{"compound": "Zr4TiZn", "space_group": "P4/mmm", "method": "HSEsol", "calculated energy gap [eV]": 0.0}
{"compound": "Rb4PdPtH4", "space_group": "Cmmm", "system": "on the lattice of Cs4PdPtH4", "method": "r²SCAN+SOC", "calculated energy gap [eV]": 1.1}
{"compound": "PbNb₂O₆", "space_group": "No. 12", "method": "AM05", "calculated energy gap [eV]": 2.4}
{"compound": "ZrCuIn", "space_group": "No. 216", "system": "on the lattice of ZrAuIn", "method": "HSE06", "calculated energy gap [eV]": 0.0}
{"compound": "CuCN", "space_group": "P6mm", "method": "HSE06+D3", "calculated energy gap [eV]": 3.0}
{"compound": "In6NP4As", "space_group": "R3", "method": "LDA (VWN)", "calculated energy gap [eV]": 0.0}
{"compound": "Cd2SiGePAs3", "space_group": "P1", "method": "r2SCAN", "calculated energy gap [eV]": 0.9}
{"compound": "Y₃Sc₂GaN₆", "space_group": "No. 12", "system": "on the lattice of Y3Sc2InN6", "method": "DD-PBE0", "calculated energy gap [eV]": 1.3}
{"compound": "Be₂Pb₂P₃Sb", "space_group": "No. 5", "system": "on the lattice of Be2Sn2P3Sb", "method": "HISS+SOC", "remark": "doubtful", "calculated energy gap [eV]": 0.3}
{"compound": "ordered In₀.₇₅Al₀.₂₅As", "space_group": "No. 25", "method": "WC", "remark": "doubtful: the gap is so narrow that the bands may be crossed or inverted", "calculated energy gap [eV]": 0.0}
{"compound": "CaAlLaAg", "space_group": "No. 99", "system": "on the lattice of CaMgLaAg", "method": "HSE06", "calculated energy gap [eV]": 0.0}
{"compound": "GaGe2Bi", "space_group": "I-42d", "system": "on the lattice of GaGe2Sb", "method": "HSE12", "calculated energy gap [eV]": 0.0}
{"compound": "AuSn₂", "space_group": "No. 225", "method": "LDA", "calculated energy gap [eV]": 0.0, "measured": "AuSn2 (Pbca): band gap = 0 eV (a metal, no gap)"}
{"compound": "NbPt", "space_group": "No. 10", "system": "on the lattice of NbCu", "method": "HSE06", "calculated energy gap [eV]": 0.0, "measured": "unstrained NbPt (phase not stated): band gap = 0 eV (a metal, no gap)"}
{"compound": "ZrTe₂", "space_group": "No. 166", "system": "+1% biaxial strain in the (0001) plane, other dimensions held", "method": "r²SCAN+D3(BJ)", "calculated energy gap [eV]": 0.0}
{"compound": "Cs₂TlInCl₄", "space_group": "No. 10", "method": "DD-r²SCANH", "calculated energy gap [eV]": 5.1}
{"compound": "Ca₂Ge₄AsP₃", "space_group": "No. 6", "system": "+2.25% shear strain between [010] and [001]", "method": "HSE06", "calculated energy gap [eV]": 0.0}
{"compound": "metacinnabar (HgS)", "system": "+1% biaxial strain in the (001) plane", "method": "WC", "calculated energy gap [eV]": 0.0, "measured": "HgS (F-43m): optical gap = 0.54 eV (film, absorption edge from transmission and reflection)"}
{"compound": "GaB₂Sb₃", "space_group": "No. 156", "method": "HSE06", "remark": "doubtful", "calculated energy gap [eV]": 0.2}
{"compound": "CaRhAl4Si2", "space_group": "P4/mmm", "method": "r2SCAN", "calculated energy gap [eV]": 0.0}
{"compound": "Sc₃C₂", "space_group": "No. 167", "method": "HSE06", "calculated energy gap [eV]": 0.0}
{"compound": "WTaMo4", "space_group": "Cmmm", "method": "LDA", "calculated energy gap [eV]": 0.0}
{"compound": "PtTeCl₂", "space_group": "No. 2", "method": "r²SCAN+rVV10", "calculated energy gap [eV]": 1.3}
{"compound": "Zr₆CuSn", "space_group": "No. 200", "method": "HSE06", "calculated energy gap [eV]": 0.0}
{"compound": "HfTaCd", "space_group": "No. 129", "method": "HSE06", "calculated energy gap [eV]": 0.0}
{"compound": "In5Sb3Te3", "space_group": "Pmm2", "method": "CAM-B3LYP", "calculated energy gap [eV]": 3.1}
{"compound": "NaLiZrSe3", "space_group": "C2/m", "system": "-0.8% biaxial strain in the (001) plane", "method": "HSE06", "calculated energy gap [eV]": 1.8}
{"compound": "RhCu", "space_group": "No. 166", "method": "HSE06", "calculated energy gap [eV]": 0.0}
{"compound": "Mg2Zn3S4Te", "space_group": "R3m", "system": "+1.5% biaxial strain in the (0001) plane, other dimensions held", "method": "HSE06", "calculated energy gap [eV]": 1.2}
{"compound": "ordered Ge₀.₇₅Sn₀.₂₅", "space_group": "No. 166", "method": "HSE06", "calculated energy gap [eV]": 0.0}
{"compound": "Hf₃TiCN₂", "space_group": "No. 107", "method": "r2SCAN", "calculated energy gap [eV]": 0.0}
{"compound": "TaNb₆In", "space_group": "No. 200", "method": "LDA", "calculated energy gap [eV]": 0.0}